{"compound": "LiBiTi2O6", "space_group": "R3", "method": "r2SCAN+SOC", "cell volume per atom [Å^3/atom]": 11.5}
{"compound": "cubic HfO2", "space_group": "Fm-3m", "expt.": "density 10.3 g/cm³ (fluorite, high-temperature phase)", "method": "r2SCAN meta-GGA", "mass density [g/cc]": 10.96}
{"compound": "NaAgNb2O6", "space_group": "R3", "system": "at 2 GPa", "method": "HSE06@PBE", "computed energy band gap [eV]": 3.90}
{"compound": "CdNi2Br6", "system": "2D sheet, +2% uniaxial strain in its plane, at right angles to a shortest lattice vector", "method": "PBE+U", "largest local magnetic moment (spin contribution) [μB]": 1.598}
{"compound": "Er3Cr3Ge2As", "space_group": "P2_1/m", "method": "DFT (PBE)", "a-axis length [Å]": 6.998, "b-axis length [Å]": 4.097, "cell parameter along the c axis [Å]": 12.05, "β angle of the conventional unit cell [deg]": 91.10}
{"compound": "Cs4ZnCl6", "space_group": "Im-3m", "method": "DFT-LDA", "remark": "doubtful: it includes the strain energy of another functional's geometry", "formation enthalpy [eV atom⁻¹]": -1.87}
{"compound": "AlBN2", "space_group": "P3m1", "method": "DFT (PBEsol)", "orientationally averaged electronic relative permittivity ε_r,∞": 4.952}
{"compound": "LiPt3B", "space_group": "P6/mmm", "method": "PW91", "DOS within ~0.2 eV of E_F [states/eV per atom]": 0.312}
{"compound": "AlB2-type ScB2", "space_group": "P6/mmm", "expt.": "formation enthalpy -63.3 kcal/mol (298 K)", "method": "DFT (PBE)", "formation enthalpy [eV atom⁻¹]": -0.85}
{"compound": "TaW5", "space_group": "P2/m", "method": "EAM (force field)", "cell volume per atom [Å^3/atom]": 16.1}
{"compound": "PbSiGe2", "space_group": "P3m1", "system": "-2.4% uniaxial strain along [1-100], other dimensions held", "method": "DFT (PBEsol)", "total energy per atom referenced to zero strain [meV per atom]": 5.182, "σ (uniaxial, tension positive) [GPa]": -2.473}
{"compound": "silicon(IV) oxide", "space_group": "C2/c", "system": "-2.25% biaxial strain in the (001) plane", "method": "PBE+D3", "remark": "doubtful", "hole effective mass m_h* harmonically averaged over directions [m0]": 5.069}
{"compound": "SrBaMg4Sb4", "space_group": "P2/m", "method": "PET-OMat-S (machine-learned potential)", "formation enthalpy [eV atom⁻¹]": -0.75}
{"compound": "In2PSb", "space_group": "R3m", "method": "PBE+D3(BJ)", "DOS(E_F) [states/eV per atom]": 0.032}
{"compound": "LaTl3", "space_group": "Pm-3m", "system": "on the lattice of LaIn3", "method": "DFT-LDA", "remark": "doubtful", "⟨v_F⟩ [10⁵ m/s]": 6.640}
{"compound": "Zn6MnO8", "space_group": "Fm-3m", "method": "PBE0", "largest local magnetic moment (spin contribution) [μB]": 2.961}
{"compound": "ZrMoCN", "space_group": "R3m", "method": "WC", "remark": "doubtful: it includes the strain energy of another functional's geometry", "formation enthalpy [eV atom⁻¹]": -0.83}
{"compound": "SnS2", "space_group": "Pa-3", "expt.": "SnS2 (phase not stated): band gap 2.18 eV (bulk)", "method": "WC", "computed energy band gap [eV]": 0.00}
{"compound": "rock-salt NbC", "space_group": "Fm-3m", "expt.": "shear modulus 200 GPa (cubic, 293 K), Young's modulus 580 GPa, C11 620 GPa (rock salt, single crystal), C12 200 GPa (rock salt, single crystal)", "method": "r2SCAN meta-GGA", "DOS within ~0.2 eV of E_F [states/eV per atom]": 0.363, "⟨v_F⟩ [10⁵ m/s]": 8.252, "Hill-averaged shear modulus G_H [GPa]": 203.3, "aggregate Young's modulus Y (VRH) [GPa]": 500.8, "elastic tensor component C11 [GPa]": 661.5, "elastic tensor component C12 [GPa]": 135.8}
{"compound": "TaMoNbWN4", "space_group": "Pmm2", "system": "+1.5% shear strain between [100] and [010]", "method": "r2SCAN meta-GGA", "DOS within ~0.2 eV of E_F [states/eV per atom]": 0.383, "total energy per atom referenced to zero strain [meV per atom]": 1.273, "shear stress [GPa]": 2.615}
{"compound": "CaF2-type nickel disilicide", "expt.": "volume 13.17 Å³/atom (diffraction)", "method": "r2SCAN meta-GGA", "cell volume per atom [Å^3/atom]": 13.0}
{"compound": "rhenium ditelluride", "space_group": "R3m", "expt.": "ReTe2 (orthorhombic, Pbca): density 9.712 g/cm³ (X-ray density)", "method": "rev-vdW-DF2", "a-axis length [Å]": 3.699, "cell parameter along the c axis [Å]": 19.75, "mass density [g/cc]": 9.399, "mean NN distance [Å]": 2.702, "smallest separation between any rhenium atom and another atom [Å]": 2.702}
{"compound": "In3P2As", "space_group": "Imm2", "method": "DFT (PBE)", "frequency of the lowest Γ-point optical mode (negative values denote imaginary frequencies) [cm⁻¹]": 56.13}
{"compound": "IrNiSi2", "space_group": "Pmn2_1", "method": "r2SCAN meta-GGA", "DOS within ~0.2 eV of E_F [states/eV per atom]": 0.151}
{"compound": "BiSbSTe2", "system": "2D sheet", "method": "LAK", "computed energy band gap [eV]": 1.43}
{"compound": "copper(II) sulphide", "space_group": "P6_3mc", "expt.": "CuS (covellite, P63/mmc): formation enthalpy -54.6 kJ/mol (298.15 K)", "method": "r2SCAN+D3(BJ)", "formation enthalpy [eV atom⁻¹]": -0.29}
{"compound": "Cd2YCP", "space_group": "P4mm", "method": "r2SCAN meta-GGA", "cell volume per atom [Å^3/atom]": 20.2}
{"compound": "SnGeIn2Te5", "space_group": "R3m", "system": "on the lattice of SnGeBi2Te5", "method": "rev-vdW-DF2", "DOS within ~0.2 eV of E_F [states/eV per atom]": 0.341}
{"compound": "Ba4Zr3TiO12", "space_group": "P4/mmm", "method": "DFT (PBEsol)", "computed energy band gap [eV]": 1.87}
{"compound": "Ge8SSe4Te3", "space_group": "Pm", "method": "SCAN", "remark": "doubtful: it includes the strain energy of another functional's geometry", "formation enthalpy [eV atom⁻¹]": -0.10}
{"compound": "Ga4P3As", "space_group": "P-4m2", "system": "on the lattice of In4P3As", "method": "GFN1-xTB (tight binding)", "frequency of the lowest Γ-point optical mode (negative values denote imaginary frequencies) [cm⁻¹]": 62.78}
{"compound": "TiW2", "space_group": "I4/mmm", "method": "PET-OMAD-S (machine-learned potential)", "cell volume per atom [Å^3/atom]": 15.7}